{"compound": "cubic SrNiO3", "method": "HSE12s", "remark": "doubtful", "maximum site-projected spin moment [μB]": 1.310}
{"compound": "RbCrSnSe4", "space_group": "#1", "system": "P1 site ordering, fraction of unlike pairs = 67%", "method": "MGGAC", "magnetic moment per atom [Bohr magnetons per atom]": 0.43}
{"compound": "K2NiF4-type Sr2TiO4", "system": "+1.5% isotropic strain within the (001) plane", "observed": "unstrained Sr2TiO4 (I4/mmm): band gap 3.52 eV (powder, 295 K, diffuse reflectance)", "method": "GW (G₀W₀@PBE)", "theoretical E_gap [eV]": 3.71}
{"compound": "LaAgAuGa2", "space_group": "#129", "system": "lattice parameters set to LaRhAuGa2 values", "method": "HSE", "D(E) averaged from about 0.2 eV below to about 0.2 eV above E_F [states/eV per atom]": 0.495}